{"formula": "Pb₂ScNbO₆", "sg": "Amm2", "xc": "DFT (PBEsol)", "formation energy [eV per atom]": -2.35}
{"formula": "Sb₃GaAs₄", "sg": "R3m", "xc": "PET-MAD-S 1.6 (machine-learned potential)", "remark": "without LO-TO splitting", "highest zone-center phonon frequency [cm⁻¹]": 295}
{"formula": "Ba₂TiSnO₆", "sg": "P4/mmm", "case": "under an applied pressure of 4 GPa", "xc": "DFT (PBEsol)", "computed band gap [eV]": 2.69}
{"formula": "defect chalcopyrite ZnGa₂Se₄", "sg": "I4̄", "case": "biaxially strained by -1% in the (001) plane", "xc": "DFT (PBEsol)", "static dielectric constant": 11.0}
{"formula": "Ni3Ag4", "sg": "I4/mmm", "xc": "MACE-MPA-0 (machine-learned potential)", "elastic constant C44 [GPa]": 57.40, "Poisson's ratio (Hill average)": 0.334, "longitudinal speed of sound in a polycrystal [km/s]": 4.106, "transverse speed of sound in a polycrystal [km/s]": 2.049, "elastic Debye temperature [K]": 277.6}
{"formula": "LaNi₂Si₃", "sg": "P6/mmm", "xc": "DFT (PBE)", "density of states within about 0.2 eV of the Fermi level [states/eV per atom]": 0.468}
{"formula": "YSc₃In₃N₇", "sg": "I4mm", "xc": "PET-OMat-S (machine-learned potential)", "shear modulus (Hill average) [GPa]": 108.9, "Young's modulus (Hill average) [GPa]": 268.6, "elastic constant C11 [GPa]": 325.5, "elastic constant C12 [GPa]": 61.71, "elastic constant C13 [GPa]": 112.7, "elastic constant C33 [GPa]": 283.5}
{"formula": "RuCu", "sg": "Cmmm", "xc": "DFT (PBEsol)", "density of states within about 0.2 eV of the Fermi level [states/eV per atom]": 1.294, "mean Fermi velocity [10⁵ m/s]": 3.596}
{"formula": "RuNbN₂", "sg": "P4/mmm", "xc": "revTPSS", "volume [Å³ per atom]": 10.4}
{"formula": "Ti₂SnO₆", "sg": "C222", "xc": "HSE06 hybrid DFT", "computed band gap [eV]": 5.02}
{"formula": "MgFeAs₂O₇", "sg": "C2", "xc": "r2SCAN meta-GGA", "net magnetic moment [μB per atom]": 0.36}
{"formula": "Sn₃SiO₈", "sg": "P2", "case": "under uniaxial strain of +3% in the [100] direction, other dimensions fixed", "xc": "PET-OMat-S (machine-learned potential)", "energy relative to the unstrained cell [meV/atom]": 8.252, "uniaxial stress, positive in tension [GPa]": 7.803}
{"formula": "α-cristobalite SiO₂", "sg": "P4₁2₁2", "xc": "DFT-LDA", "formation energy [eV per atom]": -3.14, "experiment": "formation enthalpy -909.5 kJ/mol (α-cristobalite, 298 K)"}
{"formula": "In", "sg": "I4/mmm", "xc": "SevenNet-0 (machine-learned potential)", "remark": "doubtful", "volume [Å³ per atom]": 27.7, "experiment": "volume 26.14 Å³/atom (diffraction)"}
{"formula": "Pt6CuSi", "sg": "P4/mmm", "case": "at 1.5 GPa", "xc": "DFT (PBEsol)", "lattice constant a [Å]": 3.846, "lattice constant c [Å]": 7.671, "density [g/cm³]": 18.47, "mean distance to the nearest neighbour [Å]": 2.705, "mean distance from the Cu site to its 12 nearest neighbours [Å]": 2.727}
{"formula": "Al₆TeSe₂S₃", "sg": "Cm", "xc": "PBE+D3(BJ)", "hole mass (harmonic mean over directions) [m_e]": 0.497}
{"formula": "W₂Ti₂S₃Se₅", "sg": "P3m1", "xc": "DFT-LDA", "remark": "doubtful: it includes the strain energy of another functional's geometry", "formation energy [eV per atom]": -0.94}
{"formula": "HfAs", "sg": "Fm-3m", "xc": "RPBE", "elastic constant C44 [GPa]": 29.10, "Poisson's ratio (Hill average)": 0.301, "longitudinal speed of sound in a polycrystal [km/s]": 4.373, "transverse speed of sound in a polycrystal [km/s]": 2.334, "elastic Debye temperature [K]": 282.7}
{"formula": "SbTiNbO₆", "sg": "P1̄", "case": "biaxially strained by +1% in the (001) plane", "xc": "r2SCAN meta-GGA", "longest distance from Ti to its first shell of neighbours [Å]": 2.221, "strain normal to the (001) plane [%]": -0.691}
{"formula": "Ga3As2Sb", "sg": "Imm2", "case": "-3% biaxial strain in the (100) plane", "xc": "r2SCAN meta-GGA", "lowest optical phonon at the zone centre (negative if imaginary) [cm⁻¹]": 65.16}
{"formula": "double perovskite Ba2MgWO6", "sg": "Fm-3m", "xc": "HSE06@PBE", "computed band gap [eV]": 4.68}
{"formula": "WMoS₄", "case": "free-standing 2D crystal, strained +0.75% along both in-plane axes", "xc": "HSE06@PBE", "computed band gap [eV]": 2.15}
{"formula": "Cs₂S₃", "sg": "Cmc2₁", "case": "[010], [001] shear strain component = +3.6%", "xc": "r2SCAN meta-GGA", "hole mass (harmonic mean over directions) [m_e]": 3.724, "energy relative to the unstrained cell [meV/atom]": 0.898, "shear stress [GPa]": 0.227}
{"formula": "LaBiAl2O6", "sg": "R32", "xc": "r2SCAN meta-GGA", "hole mass (harmonic mean over directions) [m_e]": 1.819}
{"formula": "Hf2V", "sg": "P-3m1", "case": "-1% biaxial strain in the (0001) plane", "xc": "DFT (PBE)", "volume [Å³ per atom]": 19.5}
{"formula": "Fe₆Co₅Ni", "sg": "Pmmm", "xc": "DFT (PBEsol)", "lattice constant a [Å]": 2.798, "lattice constant b [Å]": 5.610, "lattice constant c [Å]": 8.397, "density [g/cm³]": 8.674, "mean distance to the nearest neighbour [Å]": 2.421}
{"formula": "4H-ZnSe", "case": "biaxially strained by +3.6% in the (0001) plane", "xc": "Stillinger-Weber (force field)", "volume [Å³ per atom]": 23.7, "experiment": "unstrained ZnSe (F-43m): volume 22.55 Å³/atom (diffraction)"}
{"formula": "Co₃Cu₃Sn₂", "sg": "R3m", "case": "lattice fixed to that of Co₃Au₃Sn₂", "xc": "RPBE", "net magnetic moment [μB per atom]": 0.53}
{"formula": "InGaN2", "sg": "Cm", "xc": "DFT-LDA", "hole mass (harmonic mean over directions) [m_e]": 0.234}
{"formula": "SnGeSi₁₀", "sg": "Cm", "case": "biaxially strained by -1.2% in the (001) plane", "xc": "DFT (PBEsol)", "lattice constant a [Å]": 16.89, "lattice constant b [Å]": 3.869, "lattice constant c [Å]": 7.885, "density [g/cm³]": 3.125, "mean distance to the nearest neighbour [Å]": 2.363, "shortest distance from Si to its first shell of neighbours [Å]": 2.340}
{"formula": "NbWMo2S8", "sg": "Imm2", "case": "+1% biaxial strain in the (010) plane", "xc": "GFN1-xTB (tight binding)", "remark": "doubtful: it relaxed to a cell whose proportions differ from the given one's by over 8%", "volume [Å³ per atom]": 17.4}
{"formula": "MgOsP₂", "sg": "R3m", "xc": "DFT (PBE)", "density of states within about 0.2 eV of the Fermi level [states/eV per atom]": 0.914, "mean Fermi velocity [10⁵ m/s]": 3.165}